Formula	Symmetry	System	Method	Volume [Å³ per atom]	lab value
cubic selenium (Se)	Pm-3m	-	rev-vdW-DF2	22	Se (P21/c): volume = 28.47 Å³/atom (173 K, diffraction)
MoCSi	I4mm	+1.6% biaxial strain in the (001) plane	PET-OMat-S (machine-learned potential)	13	-
MoW3S8	Imm2	-	GFN1-xTB (tight binding)	17	-
orthorhombic scandium niobate (ScNbO4)	Cmc21	-	DFT (PBE)	13	-